Computed values

GGA-PBEsol run on trigonal TiHfNbC3 (P3m1) finished: density of states within about 0.4 eV of the Fermi level = 0.265 states/eV per atom
r2SCAN+SOC run on tetragonal ThBiSe (P4/nmm), Y_Th, 1 in 8 (remark: doubtful) finished: density of states within about 0.4 eV of the Fermi level = 0.497 states/eV per atom
GGA-PBEsol run on tetragonal AgInTe2 (silver indium telluride) (I-42d), (1 1 0) surface plane, 6.8 Å film finished: theoretical band gap = 0.8 eV; vs lab value: bulk AgInTe2 (I-42d): band gap 0.96 eV
GGA-PBE run on orthorhombic InGaN2(0 1 0) (Pmc2_1), 17.7 Å film finished: ionization energy = 5.1 eV